a Pourbaix diagram (r2SCAN, with tabulated energies of ions and oxides) predicts that TaWCN [Pmm2] (pH: 0) has a Pourbaix decomposition energy at pH 0 and 0.3 V of 1.53 eV/atom, a proportion of atoms other than O and H forming aqueous or gaseous species at 0.3 V and pH 0 of 50 % and a PBR based on oxygen-containing solid products (pH 0, 0.3 V) of 2.4.